Simulation summary

AuIn2 in Fm-3m | r2SCAN (remark: without LO-TO splitting) | top zone-centre optical mode: 118 cm^-1
RhGeO$_4$ in Cmmm, #65, -1% axial strain in the [010] direction | r2SCAN | atomic volume: 9.8 A^3/atom
Ga5PAs3Sb in R3m, +2.25% uniaxial strain along [11-20] | HISS | atomic volume: 23.3 A^3/atom
CdGeTeO6 in P312 | PBEsol | ε(0): 11.3
potassium indium sulfide KInS$_2$ in I$\bar{4}$m2, #119 | PBEsol | ΔE$_f$: -0.92 eV atom⁻¹
CsK2Rb2F5 in C2/m, -2% uniaxial strain along [001] | PBEsol | computed bandgap energy: 5.69 eV
SbRh$_3$ in Pm$\bar{3}$m, #221 | HSE06 (remark: doubtful: it includes the strain energy of another functional's geometry) | ΔE$_f$: -0.47 eV atom⁻¹
Zr$_2$Ti$_2$GeSi in P4mm, #99, (001) biaxial strain, ε = +2% | PET-OMat-S (machine-learned potential) | lowest Γ-point phonon frequency excluding acoustic modes (imaginary reported as negative): 118.1 cm^-1
HfZrGe$_2$O$_8$ in Cm, #8 | HSE03 | B$_0$: 196 GPa
copper aluminum selenide (CuAlSe$_2$) in P4$_2$/m, #84 | PBEsol | atomic volume: 24.7 A^3/atom; vs measured: CuAlSe2 (I-42d): volume 21.54 Å³/atom (diffraction)
lead magnesium sulfide Pb$_2$MgS$_3$ in P$\bar{3}$m1, #164, at the lattice parameters of Pb$_2$CdS$_3$ | HSE06 | computed bandgap energy: 1.20 eV
niobium platinum germanide NbPtGe in P6$_3$mc, #186 | PBEsol | atomic volume: 15.9 A^3/atom